DFT results

In3Ga4Sb3As4 in R3m; GGA-PBEsol; volume per atom: 27.6 Å3/atom
Ni3AgCuIn3 in Pmm2; TM; volume per atom: 15.3 Å3/atom
Ge5SnS5Se in P3m1, at 6 GPa; PET-MAD-S 1.6 (machine-learned potential); volume per atom: 19.4 Å3/atom
Zr2Hf2S7Se in Cm, at 2 GPa; HSE06; volume per atom: 22.7 Å3/atom
CdZn in Pm-3m; vdW-DF-cx; volume per atom: 17.3 Å3/atom
Mg2RuCu in P4/mmm, under biaxial strain of +1% in the (110) plane; r²SCAN-L; volume per atom: 15.1 Å3/atom
Zr3NbSi2 in Cmcm; r²SCAN; volume per atom: 18.5 Å3/atom
Ni2Pd2SbAs in P4mm; r²SCAN; volume per atom: 15.2 Å3/atom
tetragonal double perovskite strontium zinc tungstate; GAM; volume per atom: 13.1 Å3/atom [experiment: Sr2ZnWO6 (Fm-3m): volume = 12.59 Å³/atom (diffraction)]
NbMoAuAl5 in Pmm2; r²SCAN+SOC; volume per atom: 15.6 Å3/atom
Ca2Ag7AuP4 in Pm, under biaxial strain of +1.2% in the (001) plane; SevenNet-l3i5 (machine-learned potential); volume per atom: 19.4 Å3/atom
Mn5Cu in Cmmm; GGA-PBEsol; volume per atom: 10.8 Å3/atom
Hf2ReS5Te in Cm; r²SCAN+D3(BJ); volume per atom: 21.3 Å3/atom
delafossite YCuO2 in R-3m, -1.2% biaxial strain in the (10-10) plane; GGA-PBEsol; volume per atom: 14.8 Å3/atom
TiIrCuAl5 in P3m1; GGA-PBEsol; volume per atom: 15.3 Å3/atom
Pb2CdSnSe2S2 in Pm, under biaxial strain of +0.8% in the (100) plane; GGA-PBEsol; volume per atom: 25.1 Å3/atom
C5FeO5 in C2/c, at 2 GPa; PET-MAD-S 1.6+D3(BJ) (machine-learned potential); volume per atom: 13.2 Å3/atom [experiment: C5FeO5 (C2/c) at ambient pressure: volume = 16.01 Å³/atom (diffraction)]
Rh2CoNiAl4 in P4mm; GGA-PBEsol; volume per atom: 12.3 Å3/atom
argyrodite Li6PO5Br, under biaxial strain of +1% in the (001) plane; HSE06; volume per atom: 11.0 Å3/atom
TaMo6 in I4/mmm; GGA-PBEsol; volume per atom: 15.6 Å3/atom
CsRbCd2SbAs in P4mm; r²SCAN; volume per atom: 33.4 Å3/atom
La5PSb4 in I4/mmm, under biaxial strain of +3.6% in the (001) plane; PET-OMat-S (machine-learned potential); volume per atom: 35.8 Å3/atom
YZrSbO6 in P-31c; MACE-MPA-0 (machine-learned potential); volume per atom: 13.7 Å3/atom
ZnHgV2O7 in C2, ordered C2 structure with 100% unlike-atom pairs; GGA-PBEsol; volume per atom: 13.2 Å3/atom